First-principles data

Formula & Space group & System & experiment & Theory & Remark & Result \\
\hline
Ba5 Cr5 O14 & P-3m1, #164 & point defect W_{Cr} (site 3 of 3), 1 out of 5 & - & HSE12 & not the ground state & theoretical widest gap near the Fermi level 2.702 eV; theoretical gap between filled and empty levels 2.702 eV; net spin moment of the cell 10 μB; largest spin moment on one atom 2.870 μB \\
germanium carbide (GeC) & P6_3/mmc, #194 & - & - & GFN1-xTB (tight binding) & doubtful: it relaxed to a cell whose proportions differ from the given one's by over 8% & theoretical widest gap near the Fermi level 1.797 eV; theoretical gap between filled and empty levels 1.797 eV \\
lithium niobate-type magnesium titanium trioxide & - & - & MgTiO3 (R-3): band gap = 3.7 eV (298 K) & DFT-PBEsol & - & theoretical widest gap near the Fermi level 3.473 eV; theoretical gap between filled and empty levels 3.473 eV \\
Ba1 F6 Ga1 Na1 & P312, #149 & - & - & hybrid DFT (HSE06) & - & theoretical widest gap near the Fermi level 8.431 eV; theoretical gap between filled and empty levels 8.431 eV \\
hafnium germanate (HfGeO4) & I4_1/a, #88 & point defect Te_{Hf}, 1 out of 4 & - & DFT (r2SCAN) & - & theoretical widest gap near the Fermi level 3.870 eV; theoretical gap between filled and empty levels 3.870 eV \\
Bi1 I1 O3 Te1 & P2_1/c, #14 & neutral point defect V_{O} (site 1 of 3), 24 atoms per supercell & - & HSE06+D3 & - & theoretical widest gap near the Fermi level 2.575 eV; theoretical gap between filled and empty levels 2.575 eV \\
Cd2 O1 S1 & P3m1, #156 & point defect N_{O}, 11.1% N-doped & - & HSE12 & - & theoretical widest gap near the Fermi level 0.481 eV; largest spin moment on one atom 0.086 μB \\
YSc2AlO6 & R3 & Si substituting for Al, 1 in 4 & - & hybrid DFT (HSE06) & - & theoretical widest gap near the Fermi level 5.897 eV; theoretical gap between filled and empty levels 0.000 eV \\
Bi2 O5 Sr2 & P2_1/m, #11 & point defect Ge_{Bi} (site 2 of 2), 1 out of 8 & - & PBE0 & - & theoretical widest gap near the Fermi level 2.464 eV; theoretical gap between filled and empty levels 2.464 eV; net spin moment of the cell 1 μB; largest spin moment on one atom 0.121 μB \\
indium gallium zinc oxide (InGaZnO4) & R3m, #160 & - & InGaZnO4 (R-3m): band gap = 3.27 eV (powder, optical gap) & r2SCAN0 & - & theoretical widest gap near the Fermi level 4.050 eV; theoretical gap between filled and empty levels 4.050 eV \\
K2P3 & Fmmm & - & - & PBE0 & - & theoretical widest gap near the Fermi level 2.005 eV; theoretical gap between filled and empty levels 2.005 eV \\
Al1 As3 Ga6 P4 & Imm2, #44 & - & - & hybrid DFT (HSE06) & - & theoretical widest gap near the Fermi level 2.050 eV; theoretical gap between filled and empty levels 2.050 eV \\
ordered Ge0.3Si0.7 & I-4m2, #119 & point defect Ga_{Ge} (next to 4 Ge), 1 out of 9 & Ge0.3Si0.7 (alloy, amorphous): optical gap = 1.5 eV (film, hydrogenated amorphous alloy) & hybrid DFT (HSE06) & - & theoretical widest gap near the Fermi level 0.693 eV; theoretical gap between filled and empty levels 0.000 eV \\
MgAl2O4 spinel & Fd-3m & Lu substituting for Mg, 1 in 8 & - & DFT-PBEsol & - & theoretical widest gap near the Fermi level 4.905 eV; theoretical gap between filled and empty levels 0.000 eV \\
ordered Ga0.75Al0.25P0.375As0.625 & Pm, #6 & neutral point defect V_{As} (site 2 of 5), 32 atoms per supercell & - & DFT (r2SCAN) & - & theoretical widest gap near the Fermi level 0.343 eV \\
B1 Ga1 P2 & Pm, #6 & - & - & hybrid DFT (HSE06) & - & theoretical widest gap near the Fermi level 1.287 eV; theoretical gap between filled and empty levels 1.287 eV \\